First-principles data

When PtPdGeSi (P4mm) is calculated with HSE06, the bulk elastic modulus is 167 GPa.
When Eu2BiSb2 (No. 71) (at p = 0.5 GPa) is calculated with PBEsol, the longest Eu bond length in the first coordination shell is 3.349 Å and the volumetric strain is -1.000 %.
We ran PBEsol on γ-magnesium orthogermanate (at p = 5 GPa) and found that its mean atomic volume is 10 A^3/atom. Measurements on Mg2GeO4 (Fd-3m) at ambient pressure find a volume of 10.01 Å³/atom (diffraction).
We ran PET-OMat-S (machine-learned potential) on Mg2Zn3S2Se3 (No. 44) and found that its mean atomic volume is 23 A^3/atom.